## Ba3Mn2S6 (I4/mmm)
PET-OMat-S (machine-learned potential) results
remark: without LO-TO splitting
maximum zone-center phonon frequency (no LO-TO splitting): 330 cm-1

## Cd2Ga2O5 (R3m)
GGA-PBEsol results
cell volume per atom: 13 A^3/atom

## LiNbO3-type O3TiZn, uniaxial ε_[1-100] = +1.6%, ε⊥ = 0
GGA-PBEsol results
remark: without LO-TO splitting
maximum zone-center phonon frequency (no LO-TO splitting): 754 cm-1

## AsIn3Te4Zn (P1)
r²SCAN results
hole effective mass (harmonic mean over directions): 0.231 m_e

## I3Rb2Tl (Immm), (001)-plane biaxial strain: +0.75%
HISS+SOC results
remark: without LO-TO splitting
maximum zone-center phonon frequency (no LO-TO splitting): 80 cm-1

## Ti2HgCl4 (C2/m), at 2 GPa
HSE results
calculated band gap: 0.5 eV

## Al4Se3S3 (Cm), +1% uniaxial strain along [001]
HSE06+D3(BJ) results
lowest zone-center optical phonon frequency (negative if imaginary): 55.21 cm-1

## AlHf3In2 (P4/mmm)
rev-vdW-DF2 results
remark: doubtful: it includes the strain energy of another functional's geometry
ΔEf: -0.2 eV/atom

## Ga2Al3As5 (R3m)
GGA-PBEsol results
remark: doubtful
static dielectric constant: 13

## Ti4BO (P2/m)
GGA-PBEsol results
mean density of states in a window of roughly ±0.2 eV centred on EF: 0.847 states/eV per atom

## SeTe2Zn3 (P63mc)
r²SCAN results
lattice parameter a: 4.214 Å
unit-cell parameter c: 20.77 Å
volumetric mass density: 5.512 g/cm^3
average nearest-neighbor distance: 2.550 Å

## Y2CrN3 (C2/m)
r²SCAN results
cell volume per atom: 13 A^3/atom

## Ru3W (Pm-3m)
N12 results
calculated band gap: 0.0 eV

## Mg2PtO4 (Cmmm)
GGA-PBEsol results
hole effective mass (harmonic mean over directions): 1.601 m_e
G_VRH: 67.81 GPa
E_VRH: 170.0 GPa
Voigt-Reuss-Hill Poisson ratio ν_VRH: 0.254
longitudinal wave velocity of the polycrystalline aggregate: 5.585 km s⁻¹

## BiSbSeTe2 (P2/m), uniaxially strained by -1.5% along [010]
rVV10 results
lowest zone-center optical phonon frequency (negative if imaginary): 39.10 cm-1

## Ir2NiPt (I-4m2), (001)-plane biaxial strain: +1.5%
HSEsol results
calculated band gap: 0.0 eV

## Ag2HgCl2Br2 (C2), +2.25% shear strain between [001] and [010]
evGW@r²SCAN results
calculated band gap: 3.6 eV

## rock-salt InN (Fm-3m), uniaxially strained by -1% along [111]
r²SCAN+rVV10 results
cell volume per atom: 13 A^3/atom
experiment: unstrained InN (P63mc): volume = 15.39 Å³/atom (diffraction)

## Ba2CuIn (Fm-3m)
SCAN+rVV10 results
calculated band gap: 0.0 eV

## YNbO4 (Cmcm)
GGA-PBEsol results
bulk elastic modulus: 61 GPa

## AlCu6Rh (P4/mmm)
HSE results
calculated band gap: 0.0 eV

## SiSn (R-3m)
optB86b-vdW results
calculated direct gap Eg,dir: 0.367 eV

## Al2In3P2Sb3 (R3m)
r²SCAN results
ΔEf: -0.3 eV/atom

## Cd4Hg3S6Se (R3m), under an applied pressure of 2 GPa
r²SCAN results
lowest zone-center optical phonon frequency (negative if imaginary): 11.73 cm-1